PET-OMat-S (machine-learned potential) predicts that Ni2AuCuSn4 (space group P312) has a V/N of 19.2 A^3/atom.
r²SCAN gives KInSe2 (space group I-42d) a V/N of 32.7 A^3/atom. Experimentally, KInSe2 (C2/c) has a volume of 31.17 Å³/atom (diffraction).
PET-MAD-S 1.6 (machine-learned potential) predicts that Mo2GaC MAX phase (space group P63/mmc, #194) (ε_[0001] = -0.8%, uniaxial) has a V/N of 13.3 A^3/atom.
DFT-LDA gives CS2 (space group Pbcn, #60) a V/N of 22.4 A^3/atom.
PET-MAD-S 1.6 (machine-learned potential) predicts that BeZnSi2P4 (space group Aem2, #39) has a V/N of 17.9 A^3/atom.
r²SCAN predicts that Ni2AgSn intermetallic (space group Amm2, #38) has a V/N of 14.6 A^3/atom.
MACE-MPA-0 (machine-learned potential) gives Nb2Ru intermetallic (space group P-3m1, #164) a V/N of 16.6 A^3/atom.
GGA-PBEsol gives Fe3Co4Ga intermetallic (space group P4/mmm, #123) a V/N of 11.1 A^3/atom.
PET-OMat-S (machine-learned potential) predicts that WMoRuNi intermetallic (space group Pmm2, #25) has a V/N of 14.1 A^3/atom.
HSE predicts that the titanium tantalum germanide TiTa5Ge3 (space group R3, #146) (ε_biax = -0.8% in the (0001) plane) has a V/N of 17.7 A^3/atom.
GGA-PBEsol gives ordered Al0.5Ga0.5Br3 (space group Fm-3m, #225) a V/N of 32.4 A^3/atom.
PET-MAD-S 1.6 (machine-learned potential) predicts that the nickel germanide NiGe (space group P213, #198) (ε_[111] = -2%, uniaxial) has a V/N of 12.8 A^3/atom. Experimentally, unstrained NiGe (Pnma) has a volume of 13.40 Å³/atom (diffraction).
SevenNet-l3i5+D3(BJ) (machine-learned potential) predicts that C7H3F2Bi (space group P21/m, #11) has a V/N of 12.3 A^3/atom.
HSE predicts that the strontium gold arsenide SrAuAs (space group P-6m2, #187) has a V/N of 25.1 A^3/atom.
rVV10 gives YHCl2 (space group P63/mmc, #194) a V/N of 19.7 A^3/atom.
GGA-PBEsol gives MoSiGe (space group P3212) (-1.5% biaxial strain in the (11-20) plane) a V/N of 13.7 A^3/atom.
vdW-DF2 predicts that IrPd7 intermetallic (space group Fm-3m, #225) has a V/N of 16.8 A^3/atom.
MACE-MPA-0 (machine-learned potential) gives Ti5Ru4Al (space group P4/mmm) a V/N of 14.9 A^3/atom.
PBEsol+U gives BaNpO3 (space group Pm-3m) a V/N of 17.2 A^3/atom.
GGA-PBEsol gives the barium aluminum niobium oxide Ba2AlNbO6 (space group Fm-3m, #225) (ε_biax = +1% in the (111) plane) a V/N of 12.7 A^3/atom.
GGA-PBEsol predicts that the zirconium vanadium nitride ZrV2N (space group Cmmm, #65) (under 5 GPa pressure) has a V/N of 12.7 A^3/atom.
r²SCAN predicts that the silver bismuth selenide Ag3BiSe4 (space group I-42m, #121) has a V/N of 28.3 A^3/atom.
MACE-MPA-0 (machine-learned potential) predicts that ordered IrNiGe0.5Si0.5 (space group P4mm, #99) has a V/N of 12.8 A^3/atom.
r²SCAN predicts that Ga2GeO5 (space group Pnnm, #58) (under 5 GPa pressure) has a V/N of 11.9 A^3/atom.
PET-OMAD-S+D3(BJ) (machine-learned potential) gives delafossite CuAlO2 (space group R-3m, #166) (ε_[1-100] = +1%, uniaxial) a V/N of 9.8 A^3/atom. Experimentally, unstrained CuAlO2 (R-3m) has a volume of 10.04 Å³/atom (diffraction).
GGA-PBEsol gives Ba3In2As2P2 (space group Cm, #8) (ε_biax = +1.5% in the (001) plane) (remark: doubtful: it relaxed to a cell whose proportions differ from the given one's by over 8%) a V/N of 30.1 A^3/atom.
GGA-PBEsol predicts that the strontium copper oxide SrCuO2 (space group Cmcm, #63) (ε_[010] = -2%, uniaxial) (remark: doubtful) has a V/N of 13.1 A^3/atom.
r²SCAN+rVV10 predicts that CIn4Cl6O (space group R3m, #160) has a V/N of 29.5 A^3/atom.
r²SCAN predicts that Ti6Si2BC (space group C2/m, #12) has a V/N of 13.9 A^3/atom.
OFR2 predicts that VFe2 intermetallic (space group I4/mmm, #139) (remark: doubtful) has a V/N of 11.6 A^3/atom.
SevenNet-l3i5 (machine-learned potential) predicts that Cu3SbS4 (space group P-43m, #215) (chemically ordered, P-43m) has a V/N of 19.9 A^3/atom. Experiment gives Cu3SbS4 (I-42m) a volume of 19.49 Å³/atom (diffraction).
r²SCAN+D3(BJ) predicts that C8H18N2Te4 (space group C2/m) has a V/N of 13.8 A^3/atom.